Calculated properties

r2SCAN gives Al2InN3 in P3m1 a calculated largest gap near EF of 0.909 eV and a calculated energy of the lowest unoccupied state relative to the highest occupied state of 0.909 eV.
revPBE predicts that a Ga_{Si} center (site 2 of 3) in C2PbSi in P3m1 (1 in every 9 substituted) has a calculated largest gap near EF of 0.392 eV and a calculated energy of the lowest unoccupied state relative to the highest occupied state of 0.000 eV.
r²SCAN0 predicts that a Na_{Cd} center in α-cadmium indium selenide (+1% biaxial strain in the (001) plane, 1/4 doping) (remark: doubtful: a missing or small moment may come from starting with too little spin, or none) has a calculated largest gap near EF of 2.128 eV, a net magnetic moment of the simulation cell (spin only) of 0.000 μB and a maximum site-projected spin moment of 0.000 μB. Experiment gives undoped CdIn2Se4 (P-42m) a band gap of 1.55 eV (photocurrent spectral response in a photoelectrochemical cell).
PBE0@PBE predicts that Al2GaN4Y in P-42m has a calculated largest gap near EF of 3.700 eV and a calculated energy of the lowest unoccupied state relative to the highest occupied state of 3.700 eV.
r2SCAN gives NaCu7O4 in C2/m a calculated largest gap near EF of 1.093 eV and a calculated energy of the lowest unoccupied state relative to the highest occupied state of 1.093 eV.
PBE+D3 predicts that As3Ga3InP in Pm has a calculated largest gap near EF of 0.528 eV and a calculated energy of the lowest unoccupied state relative to the highest occupied state of 0.528 eV.
vdW-DF-cx+U gives a Sb_{Ge} center in GeO4Sn in Cmmm (1 in every 4 substituted) a calculated largest gap near EF of 0.550 eV and a calculated energy of the lowest unoccupied state relative to the highest occupied state of 0.000 eV.
WC gives a neutral V_{S} center in rock-salt magnesium sulfide in Fm-3m (simulation box of 32 atoms) a calculated largest gap near EF of 1.243 eV and a calculated energy of the lowest unoccupied state relative to the highest occupied state of 1.243 eV.
PBEsol predicts that S substituting for N (site 1 of 2) in β-Si3N4 in P63/m (1 in 16) has a calculated largest gap near EF of 3.127 eV and a calculated energy of the lowest unoccupied state relative to the highest occupied state of 0.000 eV. In experiments on undoped Si3N4 (amorphous), the band gap is 5.0 eV (stoichiometric).
HSE06 predicts that a neutral V_{N} center in GeN4Si2 in I-42d (simulation box of 28 atoms) has a calculated largest gap near EF of 1.388 eV, a calculated energy of the lowest unoccupied state relative to the highest occupied state of 0.808 eV, a net magnetic moment of the simulation cell (spin only) of 0.998 μB and a maximum site-projected spin moment of 0.226 μB.
LDA gives a S_{I} center in a sheet of cadmium iodide (biaxial strain ε∥ = +1%, S doping level 4.17%) a calculated largest gap near EF of 2.265 eV and a calculated energy of the lowest unoccupied state relative to the highest occupied state of 0.130 eV.
HSE06@PBE predicts that a neutral V_{Sn} center in Al2O6PbSn in R3 (simulation box of 40 atoms) has a calculated largest gap near EF of 1.035 eV and a calculated energy of the lowest unoccupied state relative to the highest occupied state of 0.860 eV.